{"formula": "CdHg₂Zn₂Te₅", "sg": "Cm", "case": "neutral Te vacancy (next to 2 Hg and 2 Zn), 30-atom cell, chemical potentials of the pure elements", "xc": "PET-OMat-S (machine-learned potential)", "formation energy [eV]": 1.69}
{"formula": "NaAuSe", "sg": "P6₃/mmc", "case": "(11-20) surface, d_slab = 8.8 Å", "xc": "r²SCAN+D3(BJ)", "surface energy [J/m²]": 0.26}
{"formula": "SnSi₄C₅", "sg": "Cm", "xc": "DFT-r2SCAN", "remark": "doubtful: it includes the strain energy of another functional's geometry", "formation energy [eV per atom]": -0.09}
{"formula": "BeF₂", "sg": "P6₂22", "case": "(10-11) surface, d_slab = 10.0 Å", "xc": "DFT-HSE06", "computed smallest direct gap [eV]": 8.443}
{"formula": "W₂AlN", "sg": "P6₃/mmc", "case": "neutral antisite W on the Al sublattice, supercell of 32 atoms", "xc": "DFT-r2SCAN", "density of states within about 0.4 eV of the Fermi level [states/eV per atom]": 0.552}
{"formula": "4H-SnS₂", "case": "two-dimensional (2D) nanosheet, N = 2 layers", "xc": "HSEsol", "electron affinity [eV]": 5.16, "experiment": "SnS2 (P-3m1): electron affinity = 4.16 eV (single crystal, 300 K, slight surface contamination, possible band bending, XPS and IPES)"}
{"formula": "Ca3Cu2O4Cl2", "sg": "I4/mmm", "case": "(101) surface, 11.5 Å film", "xc": "DFT-PBEsol", "work function [eV]": 5.04}
{"formula": "α-Pt₂Si", "case": "(100) surface, d_slab = 6.0 Å", "xc": "WC", "computed band gap [eV]": 0.00}
{"formula": "γ-CuBr", "sg": "F-43m", "xc": "PET-OMAD-S (machine-learned potential)", "volume [Å³ per atom]": 21.8, "experiment": "volume = 23.09 Å³/atom (diffraction)"}
{"formula": "Cu₄Al₃", "sg": "R-3m", "xc": "MACE-MPA-0 (machine-learned potential)", "formation energy [eV per atom]": -0.01}
{"formula": "Sb₂Te₃", "sg": "R-3m", "case": "two-dimensional (2D) nanosheet, 1-layer slab", "xc": "PBEsol+D3(BJ)", "computed band gap [eV]": 0.72, "experiment": "bulk Sb2Te3 (tetradymite, R-3m): band gap = 0.3 eV (298 K)"}
{"formula": "face-centered tetragonal In", "case": "(001) surface, d_slab = 6.5 Å", "xc": "DFT-PBE", "work function [eV]": 4.10, "experiment": "In (I4/mmm): work function = 4.12 eV"}
{"formula": "AlB₂", "sg": "P6/mmm", "case": "(11-20) surface, d_slab = 7.5 Å", "xc": "rev-vdW-DF2", "work function [eV]": 5.03}
{"formula": "CdCl₂", "sg": "R-3m", "case": "two-dimensional (2D) nanosheet, N = 2 layers", "xc": "PBEsol+D3", "ionization energy [eV]": 7.76}
{"formula": "Ag3Cu3In2", "sg": "Pmm2", "xc": "DFT-PBEsol", "density of states within about 0.4 eV of the Fermi level [states/eV per atom]": 0.270}
{"formula": "BiScSeTe₂", "case": "two-dimensional (2D) nanosheet", "xc": "revTPSS", "electron affinity [eV]": 4.67}
{"formula": "Al₆AsP₃Sb₂", "sg": "C2", "xc": "DFT-PBEsol", "formation energy [eV per atom]": -0.35}
{"formula": "PbSn₄SeTe₄", "sg": "I4mm", "case": "(100) surface, d_slab = 9.0 Å", "xc": "PET-MAD-S 1.6 (machine-learned potential)", "surface energy [J/m²]": 0.20}
{"formula": "SnO", "sg": "Pmn2₁", "case": "two-dimensional (2D) nanosheet, N = 2 layers", "xc": "HSE06@PBE", "ionization energy [eV]": 5.82, "experiment": "SnO (P4/nmm): ionisation energy = 4.65 eV (film, p-type, measured in air, photoelectron spectroscopy in air)"}
{"formula": "In₃AsSb₂", "sg": "Imm2", "xc": "DFT-PBE", "formation energy [eV per atom]": -0.15}
{"formula": "MgCuO₂", "sg": "I4₁/amd", "case": "(001) surface, d_slab = 4.5 Å", "xc": "DFT (LDA)", "work function [eV]": 5.07}
{"formula": "Sn₃Se₂S₄", "sg": "P-1", "case": "two-dimensional (2D) nanosheet, 1-layer slab", "xc": "PBE+D3(BJ)", "remark": "doubtful", "electron effective mass [electron masses]": 0.36}
{"formula": "CsLiBr₂", "sg": "P4/nmm", "case": "(100) surface, d_slab = 15.7 Å", "xc": "DFT-PBE", "electron affinity [eV]": 1.73}
{"formula": "AlBN₂", "sg": "R3m", "case": "(11-20) surface, d_slab = 7.1 Å", "xc": "rev-vdW-DF2", "electron affinity [eV]": 2.97}